Computed values

Formula, Space group, Case, Theory, Remark, Result, measured
CoPS3, C2/m, -, LDA, -, lattice parameter a 5.719 Å; b-axis lattice constant 9.857 Å; cell length c 6.110 Å; angle β between lattice vectors a and c 107.73 deg, "a = 5.899, b = 10.214, c = 6.666 Å (298 K, synchrotron powder XRD, on the paper's own axes)"
α-TeO2, P41212, -, B3LYP, "of the electrons alone, at long wavelengths", index of refraction 2.10; n_max − n_min 0.115, "refractive index = 2.26 (at 633 nm), size of the birefringence = 0.16 (paratellurite, single crystal, at 589 nm)"
anti-NiAs-type CrH, -, -, LDA, -, enthalpy of formation -0.19 eV/atom, "formation enthalpy = -6 kJ/mol, or -0.031 eV/atom (298 to 423 K)"
Tl2Te3, Cc, on the r2SCAN+rVV10 structure, "r2SCAN+rVV10 with independent particles and HSE06's gap, where absorption reaches 1 per μm", "by direct transitions alone, 0.48 eV above the indirect gap", computed optical bandgap (E_g^opt) 1.21 eV, Tl2Te3 (C2/c): band gap = 0.68 eV
ε-FeSi, -, -, RPBE, -, bulk modulus 207 GPa, bulk modulus = 178 GPa (X-ray diffraction in a diamond anvil cell)
AlNb4C3 MAX phase, -, -, revPBE, -, bulk modulus 210 GPa, -
AgLaSb2, P4/nmm, -, rVV10, -, enthalpy of formation -0.69 eV/atom, -
scheelite-type MoSrO4, -, on the r2SCAN structure, G0W0 from PBE, -, computed VBM–CBM gap 6.11 eV, -
FeB-type TiSi, Pnma, -, HSE06, -, lattice parameter a 6.441 Å; b-axis lattice constant 3.631 Å; cell length c 4.971 Å, "a = 6.55, b = 3.64, c = 4.99 Å (published cell of synthetic TiSi, on the paper's own axes)"
Mo2N, I4_1/amd, -, BEEF-vdW, -, magnetic moment 0.00 μB/atom, -
VMg2BiO6, Pnma, -, HSEsol, -, lattice parameter a 12.135 Å; b-axis lattice constant 5.401 Å; cell length c 7.857 Å, -
ilmenite TiNiO3, R-3, -, HSE06+D3, D3 may have made this false, static dielectric constant ε_0 17.9, static permittivity = 18 (ceramic)